DFT results

At the DFT (r2SCAN) level, cubic perovskite BaGeO3 [Pm-3m] shows a shear modulus of 123 GPa, a Young's modulus of 297 GPa, a Poisson ratio of 0.21, a density of 7.13 g/cm³, a hydrostatic bulk modulus of 170 GPa and a universal anisotropy index of 0.66. Experimentally, BaGeO3 (hexagonal) has a density of 4.73 g/cm³.

According to DFT (r2SCAN), Au2Nb5 [I4/mmm, No. 139] has a shear modulus of 35.4 GPa, a Young's modulus of 99.7 GPa, a Poisson ratio of 0.41, a density of 11.4 g/cm³, a hydrostatic bulk modulus of 182 GPa and a universal anisotropy index of 1.7.

At the DFT (r2SCAN) level, Ca10(AsO4)6S [P-3] shows a shear modulus of 39.5 GPa, a Young's modulus of 102 GPa, a Poisson ratio of 0.30, a density of 3.69 g/cm³, a hydrostatic bulk modulus of 82.9 GPa and a universal anisotropy index of 0.04.

According to DFT (r2SCAN), Ba2SrAs2O8 [R-3m, No. 166] has a shear modulus of 37.4 GPa, a Young's modulus of 97.3 GPa, a Poisson ratio of 0.30, a density of 5.35 g/cm³, a hydrostatic bulk modulus of 80.2 GPa and a universal anisotropy index of 0.23.

According to DFT (r2SCAN), D019 AlZr3 has a shear modulus of 48.5 GPa, a Young's modulus of 126 GPa, a Poisson ratio of 0.29, a density of 5.92 g/cm³, a hydrostatic bulk modulus of 102 GPa and a universal anisotropy index of 0.23. Experiment gives AlZr3 (L1_2, Pm-3m) a Young's modulus of 135 GPa. Experiment gives AlZr3 (Pm-3m) a density of 5.971 g/cm³ (X-ray density).

At the DFT (r2SCAN) level, BaCaCuF7 [P21/c] shows a shear modulus of 24.5 GPa, a Young's modulus of 64.7 GPa, a Poisson ratio of 0.32, a density of 4.45 g/cm³, a hydrostatic bulk modulus of 58.9 GPa and a universal anisotropy index of 0.83.

According to DFT (r2SCAN), PdLaCa2Ba [P4/mmm, No. 123] has a shear modulus of 14.6 GPa, a Young's modulus of 37.2 GPa, a Poisson ratio of 0.27, a density of 3.88 g/cm³, a hydrostatic bulk modulus of 26.5 GPa and a universal anisotropy index of 0.45.

According to DFT (r2SCAN), PtFeSc2C [P4/mmm, No. 123] has a shear modulus of 72.1 GPa, a Young's modulus of 184 GPa, a Poisson ratio of 0.28, a density of 7.80 g/cm³, a hydrostatic bulk modulus of 139 GPa and a universal anisotropy index of 0.78.

At the r2SCAN+rVV10 level, SnCaBa2Te4 [P2/m, No. 10] shows a shear modulus of 21.0 GPa, a Young's modulus of 53.1 GPa, a Poisson ratio of 0.26, a density of 5.23 g/cm³, a hydrostatic bulk modulus of 37.3 GPa and a universal anisotropy index of 1.8.

According to DFT (r2SCAN), AuCa2Ge [P21/m, No. 11] has a shear modulus of 27.0 GPa, a Young's modulus of 68.7 GPa, a Poisson ratio of 0.27, a density of 5.76 g/cm³, a hydrostatic bulk modulus of 49.7 GPa and a universal anisotropy index of 0.23.

At the DFT (r2SCAN) level, YCoIrB2 [I-4m2] shows a shear modulus of 107 GPa, a Young's modulus of 256 GPa, a Poisson ratio of 0.20, a density of 9.26 g/cm³, a hydrostatic bulk modulus of 135 GPa and a universal anisotropy index of 0.53.

According to DFT (r2SCAN), Pd2IrLa8 [C2/m, No. 12] has a shear modulus of 15.7 GPa, a Young's modulus of 40.2 GPa, a Poisson ratio of 0.28, a density of 6.96 g/cm³, a hydrostatic bulk modulus of 29.5 GPa and a universal anisotropy index of 0.48.

At the DFT (r2SCAN) level, Cu3PtCa4 [Pmm2, No. 25] shows a shear modulus of 23.5 GPa, a Young's modulus of 60.3 GPa, a Poisson ratio of 0.28, a density of 4.84 g/cm³, a hydrostatic bulk modulus of 45.7 GPa and a universal anisotropy index of 0.16.

At the DFT (r2SCAN) level, AgCrSe2 [R-3m] shows a shear modulus of 19.9 GPa, a Young's modulus of 55.0 GPa, a Poisson ratio of 0.38, a density of 6.63 g/cm³, a hydrostatic bulk modulus of 75.7 GPa and a universal anisotropy index of 2.9. Experiment gives AgCrSe2 (R3m) a bulk modulus of 57.8 GPa (roughly, at room temperature, from ultrasonic speeds of sound).

At the DFT (r2SCAN) level, ZnAuNiLa2 [P21/m, No. 11] shows a shear modulus of 12.0 GPa, a Young's modulus of 33.9 GPa, a Poisson ratio of 0.41, a density of 8.65 g/cm³, a hydrostatic bulk modulus of 64.0 GPa and a universal anisotropy index of 1.8.

According to DFT (r2SCAN), CuNi12Mn3 [P4/mmm, No. 123] has a shear modulus of 96.7 GPa, a Young's modulus of 249 GPa, a Poisson ratio of 0.29, a density of 8.77 g/cm³, a hydrostatic bulk modulus of 195 GPa and a universal anisotropy index of 1.2.